First-principles data

compound & space group & system & theory & remark & result & measured \\
\hline
Mg2NbO3 & C2/m, no. 12 & constrained to the Mg2VO3 lattice & DFT (r2SCAN) & - & near-Fermi-level density of states (DOS, window half-width ≈ 0.4 eV) 0.161 states/eV per atom; highest Γ-point phonon frequency of the simulation cell 701.4 cm⁻¹ & - \\
MgZn3O4 & R-3m & at 4 GPa & DFT-PBEsol & - & volume 9.4 Å^3/atom & - \\
TiNi2Si2 & I4/mmm & at 10 GPa & hybrid DFT (HSE06) & - & near-Fermi-level density of states (DOS, window half-width ≈ 0.2 eV) 0.516 states/eV per atom & - \\
Nb3Al5 & Cmmm, no. 65 & - & PET-OMAD-S (machine-learned potential) & - & volume 16.1 Å^3/atom & - \\
La2InSi & Amm2 & - & PET-OMAD-S (machine-learned potential) & - & formation energy from the elements -0.60 eV atom⁻¹ & - \\
AlInGa2As3Sb & Amm2, no. 38 & - & r2SCAN+SOC & - & volume 25.7 Å^3/atom & - \\
BS (boron monosulfide) & Fmm2, no. 42 & - & r2SCAN+D3(BJ) & without LO-TO splitting & highest optical phonon frequency at Γ 1014 cm⁻¹ & BS (rhombohedral, gamma-GaS type, R-3m): highest zone-centre phonon = 1047 cm⁻¹ (powder, 300 K, Raman spectroscopy) \\
Zn2SeTe & Pmc2_1, no. 26 & - & DFT (LDA) & doubtful: it includes the strain energy of another functional's geometry & formation energy from the elements -0.51 eV atom⁻¹ & - \\
Al5P4Sb & Imm2, no. 44 & - & PET-OMAD-S (machine-learned potential) & - & bulk modulus K 74 GPa & - \\
HfNb2C2 & R-3m, no. 166 & - & DFT (r2SCAN) & - & volume 13.5 Å^3/atom & - \\
K2CaCdP2 & P-4m2, no. 115 & - & DFT-PBEsol & - & lowest zone-centre optic mode frequency (negative when imaginary) 82.14 cm⁻¹ & - \\
VIr & P4/mmm & on the lattice of VNi & DFT (r2SCAN) & - & avg. NN distance rNN 2.498 Å; ⟨d⟩ from the Ir site to its 12 NNs 2.540 Å & - \\